Within PBE0, ordered CdS$_{0.5}$Se$_{0.5}$ (Cm) (+1% equibiaxial strain in (100)) is found to have a calculated VBM–CBM gap of 2.30 eV.
BeCd2ZnSe4 (Pm) was studied in GGA-PBE, where its E$_{form}$ equals -0.61 eV per atom.
Within GGA-PBE, Rh$_{2}$AgCu$_{3}$ intermetallic (Pm) is found to have an E$_{form}$ of 0.09 eV per atom.
ordered Ge$_{0.125}$Si$_{0.875}$ (Cm) (+2.4% equibiaxial strain in (001)) was studied in GGA-PBEsol, where its mean atomic volume equals 21.1 Å³ per atom.
calcium magnesium silicide (CaMg$_{7}$Si$_{4}$) (P-43m) was studied in HSEsol, where its calculated VBM–CBM gap equals 0.75 eV.
Na$_{2}$TeO$_{3}$ (Pma2) (uniaxial [100] strain of +1.5%) was studied in PET-OMAD-S (machine-learned potential), where its mean atomic volume equals 15.8 Å³ per atom. Measurements on unstrained Na2TeO3 (P21/c) find a volume of 14.67 Å³/atom (diffraction).
ordered Sn$_{0.625}$Ge$_{0.375}$O (Imm2) (+2.25% (001) biaxial strain, out-of-plane dimension fixed) was studied in r²SCAN+rVV10 (remark: doubtful), where its hole conductivity effective mass (directional harmonic mean) equals 1.450 mₑ.
calcium lanthanum titanium oxide (CaLa$_{2}$TiO$_{6}$) (P2$_{1}$/c) was studied in r²SCAN (remark: doubtful), where its hole conductivity effective mass (directional harmonic mean) equals 3.123 mₑ.
Within GGA-PBEsol, Zr4Al2CN (P-3m1) (on the lattice of Ti4Al2CN) is found to have an avg. NN distance r$_{NN}$ of 2.294 Å and a mean distance between the zirconium site and the 3 closest atoms of 2.146 Å.
MgZn5O6 (P31m) (-2.25% biaxial strain in the (0001) plane) was studied in SevenNet-l3i5+D3(BJ) (machine-learned potential), where its E(ε) − E(0) equals 7.923 meV atom⁻¹ and its avg. in-plane stress (+ = tension) equals -4.743 GPa.
lanthanum iron scandium oxide (La$_{2}$FeScO$_{6}$) (R-3) (uniaxial [0001] strain of +3%) was studied in WC, where its maximum atom-resolved spin moment equals 3.990 Bohr magnetons.
Within GGA-PBEsol, hexagonal-diamond Ge (+3.6% equibiaxial strain in (10-10)) (remark: without LO-TO splitting) is found to have a highest-frequency Γ mode without LO–TO splitting of 269 1/cm. In experiments on unstrained Ge (4-layer polytype, P63/mmc), the highest zone-centre phonon is 299 cm⁻¹ (powder, Raman).